| Compound | Symmetry | observed | Functional | Result |
|---|---|---|---|---|
| Ge3Te2Se | C2/m | - | r2SCAN+rVV10 | volume 24.7 Å³ per atom |
| B2Ir5Sc2V | No. 127 | volume 13.45 Å³/atom (diffraction) | r2SCAN | volume 13.4 Å³ per atom |
| BaPd5 | No. 191 | - | r2SCAN | volume 19.3 Å³ per atom |
| AcCeN4Ta | No. 63 | - | r2SCAN shifted to the HSE06 gap | refractive index at 589 nm (along a) 3.53; refractive index at 589 nm (along b) 4.09; refractive index at 589 nm (along c) 3.41 |